compound; symmetry; case; theory; remark; result; experiment
Zr3CN; No. 148; -; PBEsol; -; lowest ω_opt(Γ) (< 0 if imaginary) 137.1 cm-1; -
CrSe2; No. 227; -; PBE; -; net magnetization 0.74 μ_B/atom; -
CuSn3O4; No. 99; -0.5% biaxial strain in the (001) plane; LDA; -; density of states within about 0.2 eV of the Fermi energy 0.214 states/eV per atom; -
CdI2-type FeBr2; No. 164; -; r2SCAN+rVV10; -; net magnetization 1.33 μ_B/atom; saturation moment per atom = 1.416 μB (in a saturating field, 4.2 K, magnetization above the metamagnetic transition at 3.15 T)
chalcopyrite CuGaSe2; I-42d; -0.5% uniaxial strain along [001]; HSE06; -; calculated minimum direct band gap 1.359 eV; unstrained CuGaSe2 (chalcopyrite, I-42d): band gap = 1.7 eV
In3GaPSb3; No. 25; +0.75% biaxial strain in the (001) plane; PBEsol; without LO-TO splitting; highest phonon wavenumber at q = 0 (without LO–TO splitting) 273 cm-1; -
Ba2InSbSe5; No. 36; +1.5% uniaxial strain along [001]; PBEsol; -; "strain energy 0.670 meV per atom; uniaxial stress (+ tensile, − compressive) 0.513 GPa"; -
Na6AsBi; P-6m2; -; SevenNet-0 (machine-learned potential); -; lowest ω_opt(Γ) (< 0 if imaginary) 39.95 cm-1; -
YAl2Ge2; No. 164; -; r2SCAN; doubtful: it includes the strain energy of another functional's geometry; ΔE_f -0.49 eV atom⁻¹; -
AuCuV2S4; No. 187; -; AM05; doubtful: it includes the strain energy of another functional's geometry; ΔE_f -0.58 eV atom⁻¹; -
Ag; -; -; LDA; -; ⟨v_F⟩ 13.84 10⁵ m/s; -
Fe3Co4PtPd4; No. 25; -1.5% biaxial strain in the (010) plane; MACE-MPA-0 (machine-learned potential); -; "strain energy 4.716 meV per atom; mean in-plane normal stress in the tension-positive convention -3.856 GPa"; -
Bi2STe2; No. 160; -; HSE06@PBE; -; calculated minimum direct band gap 0.961 eV; Bi2STe2 (R-3m): band gap = 0.22 eV (polycrystal, from the Seebeck coefficient against temperature)
ordered Hf0.25Zr0.75O2; No. 115; +1.6% uniaxial strain along [110]; r2SCAN; -; volume per atom 11.3 Å³/atom; -
ordered Ge1.5Si1.5N4; No. 5; -1% uniaxial strain along [001]; PBEsol; -; electron effective mass 0.38 m₀; -
SnSiO4; I41md; -; PBE0@PBE; -; calculated minimum direct band gap 5.022 eV; -
AuBiO2; No. 156; -; LAK; -; hole conductivity effective mass (directional harmonic mean) 1.256 m₀; -
TlGaBi2; P-4m2; -; MACE-MPA-0 (machine-learned potential); "doubtful; without LO-TO splitting"; highest phonon wavenumber at q = 0 (without LO–TO splitting) 59 cm-1; -
KLaHf2O6; No. 38; -; MACE-MPA-0 (machine-learned potential); -; lowest ω_opt(Γ) (< 0 if imaginary) -30.81 cm-1; -
ordered Sc0.5Al0.5N; No. 156; -; PBEsol; -; volume per atom 12.3 Å³/atom; -
L12 Pt3Ag; Pm-3m; -; PET-OMAD-S (machine-learned potential); -; ΔE_f 0.03 eV atom⁻¹; -
ZrFe6Si6; P6/mmm; -; PET-OMat-S (machine-learned potential); not the ground state; ΔE_f -0.50 eV atom⁻¹; -
MgCd2ZnO4; P3m1; -; PBE; -; volume per atom 14.7 Å³/atom; -
Cr3Fe2B; No. 213; -; PBE; -; lattice constant a 6.360 angstrom; -